First-principles data

rVV10 gives monoclinic niobium oxide diiodide (NbOI2) (space group C2/m) a mean atomic volume of 27.5 Å^3/atom.
DFT (r2SCAN) gives orthorhombic CaAuLi (space group Imm2) (at 4.5 GPa) a mean atomic volume of 20.0 Å^3/atom.
SCAN predicts that rhombohedral ordered Cs0.5Li0.5H (space group R3m) has a mean atomic volume of 19.1 Å^3/atom.
HSEsol gives VAu2 (space group Cmcm) a mean atomic volume of 16.4 Å^3/atom. Measurements on it find a volume of 15.93 Å³/atom (diffraction).
DFT (r2SCAN) gives monoclinic In2SSe2 (space group Cm) a mean atomic volume of 28.9 Å^3/atom.
DFT (PBEsol) predicts that tetragonal SiW (space group P4/nmm) has a mean atomic volume of 13.9 Å^3/atom.
PET-MAD-S 1.6+D3(BJ) (machine-learned potential) gives monoclinic Li3YAs2 (space group C2/m) a mean atomic volume of 17.0 Å^3/atom.
PET-MAD-S 1.6 (machine-learned potential) gives cubic aluminum nitride (AlN) (space group F-43m) (+3% uniaxial strain along [001]) a mean atomic volume of 10.6 Å^3/atom. In experiments on unstrained AlN (P63mc), the volume is 10.43 Å³/atom (diffraction).
DFT (PBEsol) predicts that orthorhombic CaYGe2 (space group Amm2) has a mean atomic volume of 22.8 Å^3/atom.
DFT (r2SCAN) gives tetragonal Li3InAl2Te6 (space group I-4) a mean atomic volume of 31.2 Å^3/atom.
DFT (r2SCAN) gives tetragonal Ti3In (space group I4/mmm) (+2% uniaxial strain along [001]) a mean atomic volume of 18.1 Å^3/atom.
PET-MAD-S 1.6 (machine-learned potential) gives monoclinic Sn2Ge3S2Te3 (space group Cm) a mean atomic volume of 27.3 Å^3/atom.
hybrid DFT (HSE06) gives rhombohedral W4Ti3 (space group R3m) a mean atomic volume of 16.0 Å^3/atom.
r2SCAN+SOC predicts that trigonal Cu2In3 (space group P-3m1) has a mean atomic volume of 19.2 Å^3/atom.
MACE-MPA-0 (machine-learned potential) gives orthorhombic Cu3Zn5 (space group Cmmm) a mean atomic volume of 13.3 Å^3/atom.
DFT (r2SCAN) gives YZn3P3 (space group P63/mmc) a mean atomic volume of 19.3 Å^3/atom.